Calculated properties

C₇Ta₆W (001) (C2/m, #12), 13.9 Å film / HLE17 / work function φ 4.61 eV
Al₂Au₃Sr₃ (P2₁/m, #11) / r2SCAN+SOC / density of electronic states g(E) within roughly 0.4 eV on either side of the Fermi level 0.545 states/eV per atom
SnPt4Se10 (P-3m1), neutral Se-on-Pt antisite (site 2 of 2), 45-atom cell, from the pure elements / MACE-MPA-0 (machine-learned potential) (remark: doubtful: it includes the strain energy of another functional's geometry) / E_f 1.89 eV
N₂OZr₂ (Immm, #71), substitutional vanadium on the zirconium site, under +3% of biaxial strain in the (100) plane (on the ordered crystal's own axes), 25% V / PBEsol / a 3.643 Å / unit-cell edge length b 4.112 Å / c lattice constant 11.35 Å / doped-site bond distance d_avg, averaged over the 5 nearest neighbours 1.992 Å / ΔV/V (per-atom volumes) -4.925 %
ordered Sr₀.₇Ca₀.₃ (100) (P1̄, #2), 11.1 Å film / r2SCAN+D3(BJ) / surface energy 0.51 J m⁻²
TaFeTe2 (P3m1), sheet, 1 layer / r2SCAN+D3(BJ) (remark: doubtful) / work function φ 4.34 eV
Ca4Au3Sb (I4/mmm) / HISS / density of electronic states g(E) within roughly 0.4 eV on either side of the Fermi level 0.364 states/eV per atom
La₃Pd, (100)-oriented film, about 7 Å thick, with Y for the outermost La / BEEF-vdW / density of electronic states g(E) within roughly 0.2 eV on either side of the Fermi level 1.279 states/eV per atom
As₂Sc₃Te (P6₃/mmc, #194), point defect Cl_Te, 1 in 8 / r²SCAN / substitution energy E_sub -0.06 eV
LaSi₂SrZn₂ (112̄0) (P3̄m1, #164), 4.2 Å film / HSE06 / calculated band-gap energy 0.00 eV
IPSrZr (R3m, #160) / PBEsol / density of electronic states g(E) within roughly 0.2 eV on either side of the Fermi level 0.447 states/eV per atom / average Fermi velocity 1.936 10⁵ m/s
Fe₃RuTa₂ (101̄0) (P6₃/mmc, #194), 12.4 Å film / r²SCAN / calculated band-gap energy 0.00 eV
ordered RhGa₀.₂₅Al₀.₇₅ (P4/mmm, #123), point defect Au_Rh, 1 in 16 / r²SCAN / a 4.235 Å / c lattice constant 5.999 Å / doped-site bond distance d_avg, averaged over the 8 nearest neighbours 2.657 Å / ΔV/V (per-atom volumes) 1.310 %
ordered Hg₀.₂Zn₀.₈Te (100) (Imm2, #44), 8.7 Å film / vdW-DF3-opt1 / conduction band minimum below the vacuum level 3.93 eV
epsilon-NTa (P6̄2m, #189), point defect Na_Ta (6-fold site), 1 in 18 / r2SCAN-L / density of electronic states g(E) within roughly 0.4 eV on either side of the Fermi level 0.174 states/eV per atom
HgIn₂S₄ (I4₁/amd, #141), neutral point defect v_In, 28-atom cell / DD-r2SCANH / calculated largest eigenvalue gap in the neighborhood of the Fermi level 0.442 eV / calculated highest occupied to lowest unoccupied eigenvalue gap 0.000 eV / total magnetic moment per cell 3 μB / largest local magnetic moment (spin contribution) 0.450 μB [lab value: undoped HgIn2S4 (Fd-3m): band gap = 1.64 eV (300 K, optical transmission)]
Sc6Al2CN (I4/mmm), Ge substituting for Al, 1 in 6 / vdW-DF3-opt2 (remark: doubtful: it includes the strain energy of another functional's geometry) / substitution energy E_sub -0.77 eV
MoNi₃P₃W₂ (Amm2, #38) / HSE06 / volume 12.0 Å³/atom
InAl7P2As6 (R3m) / AM05 / calculated largest eigenvalue gap in the neighborhood of the Fermi level 1.332 eV / calculated highest occupied to lowest unoccupied eigenvalue gap 1.332 eV
rhombohedral Ni3Se2 (R32), (10-10) surface, 5.1 Å film / MACE-MPA-0 (machine-learned potential) / surface energy 0.76 J m⁻²
Cu₂MgPdSc₄ (R3̄m, #166), point defect Au_Pd, 1 in 4 / r2SCAN-L (remark: doubtful: it includes the strain energy of another functional's geometry) / substitution energy E_sub 0.12 eV
INpO (P4/nmm, #129), isolated sheet, 1 layer / r2SCAN+D3(BJ) / formation energy -2.58 eV/atom
GeHf₂NiSi, (010)-oriented film, about 8 Å thick (on the ordered crystal's own axes), with Pd for the outermost Ge / PBEsol / avg. NN distance rNN 2.474 Å / vertical distance between the top and bottom atoms 6.119 Å / separation between a replacement atom and the closest atom in the rest of the thin film 2.589 Å
N₂TeZr₂ (112̄0) (P6₃/mmc, #194), 5.5 Å film / PBEsol / conduction band minimum below the vacuum level 4.64 eV
Bi₂FeO₆Ti (R3, #146), neutral point defect v_O (4-fold site), 30-atom cell / r²SCAN / total magnetic moment per cell 12 μB / largest local magnetic moment (spin contribution) 3.489 μB
FePd2Cu (P4/mmm), (110) surface, 3.8 Å film / HSE06 (remark: doubtful: the cells may be in different spin or electronic states, so their differences needn't come from the stated change) / work function φ 4.65 eV
In₈Mg, (001)-oriented film, about 10 Å thick / HSE06 / work function φ 3.92 eV
CuGaHg₂Te₄ (I4̄2m, #121), point defect Ni_Cu, 1 in 4 / WC / substitution energy E_sub 0.63 eV
Al₂GaGeRhSc₃Sn (Pm, #6) / rev-vdW-DF2 / density of electronic states g(E) within roughly 0.4 eV on either side of the Fermi level 0.372 states/eV per atom
BaCsH₆Ir (F4̄3m, #216) / PBEsol / Poisson's ratio (Voigt–Reuss–Hill average) 0.366 / longitudinal acoustic velocity (polycrystalline average) 2.790 km s⁻¹ / transverse sound velocity vt of the polycrystalline aggregate 1.284 km s⁻¹ / elastic-constant Debye temperature TD 172.0 K
ordered K₀.₄Li₀.₆I (C2/m, #12), point defect Zn_Li (4-fold site), 1 in 9 / PBEsol / total magnetic moment per cell 1 μB / largest local magnetic moment (spin contribution) 0.381 μB
AsBiSr₃ (100) (Pmmn, #59), 9.6 Å film / sX-LDA / calculated direct band gap 0.581 eV